Computed values

crystal & symmetry & experiment & functional & result \\
\hline
SnBiSbTe4 & I-4m2 & - & PET-OMAD-S (machine-learned potential) & formation energy -0.10 eV per atom \\
V3BiO4F6 & I4/mmm & - & PBE+U & largest spin moment on one atom 1.900 μB \\
LaAgOS (lanthanum silver oxysulfide) & P3m1 & LaAgOS (P4/nmm): volume 18.53 Å³/atom (diffraction) & PBEsol & volume 21.4 Å³ per atom \\
Sr2TiSnO6 & Pmm2 & - & r²SCAN & formation energy -2.99 eV per atom \\